Q: What does PET-MAD-S 1.6 (machine-learned potential) give for IrSnTe<sub>4</sub> (space group No. 12)?
A: The volume is 28.2 Å³/atom.

Task: estimate the WC result for Ti<sub>2</sub>Ni<sub>6</sub>B (space group No. 225).
Answer: volume 11.1 Å³/atom

Q: What does r2SCAN+rVV10 give for WSe<sub>2</sub> (tungsten diselenide) (space group No. 187)?
A: The volume is 21.4 Å³/atom.
In experiments on WSe2 (P63/mmc), the volume is 20.26 Å³/atom (diffraction).

Task: estimate the DFT (PBEsol) result for CScMo (space group No. 156).
Answer: volume 14.3 Å³/atom

Task: estimate the DFT (PBEsol) result for SrCoZnGa<sub>2</sub> (space group No. 123).
Answer: volume 19.2 Å³/atom

Task: estimate the r2SCAN+D3(BJ) result for HgAlBr4 (space group P-1).
Answer: volume 31.1 Å³/atom

Q: What does DFT (PBEsol) give for Fe<sub>5</sub>PtPd<sub>3</sub>Ni (space group No. 99) (ε<sub>biax</sub> = -0.5% in the (100) plane)?
A: The volume is 12.7 Å³/atom.

Task: estimate the HSE06 hybrid DFT result for alpha-cadmium diphosphide (ε<sub>biax</sub> = -1% in the (100) plane).
Answer: volume 23.2 Å³/atom
Experiment gives unstrained CdP2 (Pna21) a volume of 23.07 Å³/atom (diffraction).

Task: estimate the DFT (PBEsol) result for Ti7Si4 (space group R-3m).
Answer: volume 15.2 Å³/atom

Task: estimate the PET-OMat-S (machine-learned potential) result for Au<sub>3</sub>Mg<sub>4</sub> (space group No. 139) (ε<sub>biax</sub> = +3.6% in the (110) plane).
Answer: volume 19.9 Å³/atom

Q: What does r2SCAN-L give for L21 TiFe<sub>2</sub>Ga?
A: The volume is 12.2 Å³/atom.
Experiment gives it a volume of 12.54 Å³/atom (diffraction).

Q: What does MACE-MPA-0 (machine-learned potential) give for Be2Hg3S4Se (space group Imm2)?
A: The volume is 21.9 Å³/atom.